When molybdomenite (lead selenite) ((001) biaxial strain, ε = +1.6%) is calculated with r2SCAN+rVV10, the average volume per atom is 16 Å³ per atom. Experimentally, unstrained PbSeO3 (P21/m) has a volume of 15.93 Å³/atom (diffraction). When Fe2LuB2 [I4/mmm] is calculated with PET-OMat-S (machine-learned potential), the average volume per atom is 11 Å³ per atom. When Sc2TaNbO8 [P2] (-1.2% uniaxial strain along [100]) is calculated with DFT (PBEsol), the average volume per atom is 12 Å³ per atom. When rutile iron(II) fluoride [P4_2/mnm] is calculated with DFT (PBE), the average volume per atom is 12 Å³ per atom. In the lab, it shows a volume of 12.17 Å³/atom (diffraction). We ran DFT (PBE) on TiHfS4 [P-4m2] and found that its average volume per atom is 19 Å³ per atom. We ran DFT (PBE) on GaInAsP [Pmm2] and found that its average volume per atom is 25 Å³ per atom. We ran DFT (PBEsol) on zinc-blende SnGe (external pressure of 1 GPa) and found that its average volume per atom is 28 Å³ per atom. When Al2GaIn3N6 [P3m1] ((10-10) biaxial strain, ε = +1.5%) is calculated with DFT (PBEsol), the average volume per atom is 13 Å³ per atom. We ran DFT (PBE) on WHfN2 [P-6] ((0001) biaxial strain, ε = +0.75%) and found that its average volume per atom is 12 Å³ per atom. When tetragonal RuNb is calculated with RPBE, the average volume per atom is 16 Å³ per atom. As measured, it has a volume of 15.21 Å³/atom (diffraction). We ran DFT (PBE) on ScB2N3 [Cm] ((001) biaxial strain, ε = +0.5%) and found that its average volume per atom is 9 Å³ per atom. We ran PET-OMAD-S (machine-learned potential) on Cd3STe2 [I-4m2] ((100) biaxial strain, ε = +2%) and found that its average volume per atom is 31 Å³ per atom. When TlMo3N [Pm-3m] is calculated with DFT (PBE), the average volume per atom is 15 Å³ per atom. We ran PBE+U on VCdAg2F8 [I-4] and found that its average volume per atom is 14 Å³ per atom. When Cu2AsBr [P3m1] is calculated with PBE+D3(BJ), the average volume per atom is 20 Å³ per atom. We ran MACE-MPA-0 (machine-learned potential) on Zn3CdS4 [P3m1] (uniaxially strained by +1.6% along [0001]) and found that its average volume per atom is 22 Å³ per atom. When Pb3C5 [P3m1] is calculated with DFT (PBEsol), the average volume per atom is 15 Å³ per atom. We ran DFT (PBEsol) on Sn3CuAu2 [P6_3/mmc] ((0001) biaxial strain, ε = -0.75%) and found that its average volume per atom is 21 Å³ per atom. When cubic hafnium oxide [Fm-3m] is calculated with PBE+D3(BJ), the average volume per atom is 11 Å³ per atom. In the lab, HfO2 (Fm-3m) shows a volume of 11.15 Å³/atom (diffraction). When rock-salt barium selenide [Fm-3m] is calculated with rSCAN, the average volume per atom is 37 Å³ per atom. When it is measured, the volume is 35.94 Å³/atom (diffraction). We ran PBE+D3(BJ) on Sb4SeTe5 [P1] ((010) biaxial strain, ε = -1%) (remark: doubtful: it relaxed to a cell whose proportions differ from the given one's by over 8%) and found that its average volume per atom is 30 Å³ per atom. When NiCo2Fe [P4/mmm] is calculated with DFT (PBE), the average volume per atom is 11 Å³ per atom. We ran DFT (PBE) on calcite-type aluminum orthoborate and found that its average volume per atom is 8 Å³ per atom. Measurements on it find a volume of 7.91 Å³/atom (diffraction). When CaB6 (calcium hexaboride) [Pm-3m] (uniaxially strained by -0.75% along [001]) is calculated with AM05, the average volume per atom is 10 Å³ per atom. Experiment gives unstrained CaB6 (Pm-3m) a volume of 10.21 Å³/atom (diffraction).